{"compound": "Li₃WO₄", "space_group": "No. 2", "method": "r2SCAN+U", "volume [Å³ per atom]": 9.0}
{"compound": "LaPdH3", "space_group": "Pm-3m", "method": "r²SCAN", "volume [Å³ per atom]": 11.4}
{"compound": "Tl₂CaF₄", "space_group": "No. 139", "method": "r²SCAN", "electronic permittivity": 3.29, "lowest optical vibration [cm⁻¹]": 41, "top vibration frequency [cm⁻¹]": 416}
{"compound": "CaPb₂Cl₆", "space_group": "No. 189", "method": "r2SCAN+rVV10", "volume [Å³ per atom]": 23.8}
{"compound": "Cs₂YAcS₄", "space_group": "No. 10", "method": "PBEsol", "volume [Å³ per atom]": 30.9}
{"compound": "Ca₅Ti₂As₆", "space_group": "No. 55", "system": "gap: own, wavelength: 589, thickness: 500", "method": "r2SCAN with independent particles and r2SCAN's gap", "spread of the onset of absorption between polarisations [eV]": 0.03, "absorption coefficient at 589 nm [per μm]": 23.21, "limiting solar efficiency of a film 500 nm thick [%]": 28.7, "electronic permittivity by independent particles": 10.60}
{"compound": "RhPSe", "space_group": "No. 198", "method": "r²SCAN", "electronic permittivity": 17.47, "lowest optical vibration at Γ [cm⁻¹]": 146, "highest vibration at Γ, with the longitudinal shift [cm⁻¹]": 408}
{"compound": "CoSi", "space_group": "No. 191", "expt.": "CoSi (P213): highest zone-centre phonon = 420 cm⁻¹ (single crystal, infrared reflectivity)", "method": "r²SCAN", "lowest optical vibration at Γ [cm⁻¹]": -154, "highest vibration at Γ, without the longitudinal shift [cm⁻¹]": 454}
{"compound": "TaB", "space_group": "No. 63", "method": "phonons alone in PBEsol, at 300 K", "mean free path of electrons at 300 K [nm]": 18.1}
{"compound": "FeSi-type ReSi", "expt.": "formation enthalpy = -10.2 kcal/mol (cubic)", "method": "r²SCAN", "formation energy [eV per atom]": -0.29}
{"compound": "Y₃BiO₆", "space_group": "No. 206", "method": "r²SCAN", "density [g/cm³]": 6.14, "energy above competing phases [meV/atom]": 40, "cohesive energy [eV/atom]": 6.36}
{"compound": "AcSbTe", "space_group": "Cmce", "method": "rev-vdW-DF2", "density [g/cm³]": 7.82, "energy above competing phases [meV/atom]": -101, "states at Fermi level [per eV per atom]": 0.12}